Simulation summary

Ta$_2$IrAl$_3$ in P6$_3$/mmc, hexagonal, at 4 GPa; WC; density of states within about 0.4 eV of the Fermi energy: 0.514 states/eV per atom
CV$_2$ in Pbcn, orthorhombic, at 10 GPa; DFT (PBEsol); V/N: 10.3 Å3/atom; vs expt.: CV2 (Pbcn) at ambient pressure: volume 10.99 Å³/atom (diffraction)
Co$_4$CuSe$_8$ in F-43m, cubic; GAM; calculated energy gap: 0.00 eV
ZrTiSn2Se2 in P4mm; DFT-LDA; density of states within about 0.2 eV of the Fermi energy: 0.410 states/eV per atom
H4GeNCl3 in R3; r2SCAN+rVV10; elastic stiffness coefficient c$_{33}$: 11.06 GPa; elastic stiffness coefficient c$_{44}$: 10.32 GPa; Poisson's ratio (Voigt–Reuss–Hill average): 0.278
MgZn$_5$S$_4$Se$_2$ in P3m1, trigonal, at 2 GPa; r2SCAN meta-GGA; directional harmonic mean hole mass ⟨1/m$_h$*⟩⁻¹: 0.457 m0
CoCu4Al7 in Cmm2, at 16 GPa; r2SCAN meta-GGA; V/N: 12.4 Å3/atom
PbMg3SrN4 in P1, #1, P1 ordered phase, 46% dissimilar pairs; B1WC (remark: doubtful: it includes the strain energy of another functional's geometry); relative energy taking the Cm atomic ordering with 46% unlike-species pairs as zero: 8.321 meV per atom
FeGa$_2$Al$_6$ in P-62m, hexagonal; DFT (PBEsol); net spin moment: 0.04 μB/atom
TlPtF$_3$ in Pm-3m, cubic; MACE-MPA-0 (machine-learned potential); longitudinal acoustic velocity (polycrystalline average): 3.373 km s⁻¹; transverse elastic wave velocity in the polycrystal: 1.336 km s⁻¹; Debye temperature from elastic constants: 174.6 K
Fe$_5$Ir$_4$ in I4/mmm, tetragonal; DFT-LDA (remark: not the ground state); net spin moment: 0.62 μB/atom
Au2SnP2 in P-3m1; r2SCAN meta-GGA; V/N: 19.6 Å3/atom